Tl4BaSI4 (I4/m) | HSE06 hybrid DFT | calculated band gap 2.80 eV
Li6BeF8 (Fm-3m) | HSE06 hybrid DFT | calculated band gap 11.17 eV
Ba2LuTaO6 (Fm-3m) | GW (G0W0@r2SCAN) | calculated band gap 5.49 eV
Lu2Si2O7 (C2/m) | GW (G0W0@r2SCAN) | calculated band gap 7.60 eV [measured: optical gap = 7.15 eV (10 K, exciton peak in synchrotron VUV luminescence excitation)]
Tl3(CO3)Cl (Cm) | DFT (PBEsol) | calculated band gap 2.14 eV
TiFe3Co8Al4 (R-3m) | r2SCAN meta-GGA | calculated band gap 0.00 eV
AgSnP2Se6 (C2) | optB86b-vdW | calculated band gap 0.00 eV
KH4F5 (C222_1) | HSE06 hybrid DFT | calculated band gap 9.92 eV
α-Hg3S2Cl2 | HSE06 hybrid DFT | calculated band gap 3.14 eV [measured: optical gap = 3.2 eV]
LiAgIn2Se4 (Pmn2_1) | HSE06 hybrid DFT | calculated band gap 1.60 eV
Li2HgO2 (Fddd) | HSE06 hybrid DFT | calculated band gap 3.84 eV
LiBO2 (C222) | HSE06 hybrid DFT | calculated band gap 9.07 eV [measured: LiBO2 (P21/c): optical gap = 7.56 eV (vacuum-UV transmission cutoff)]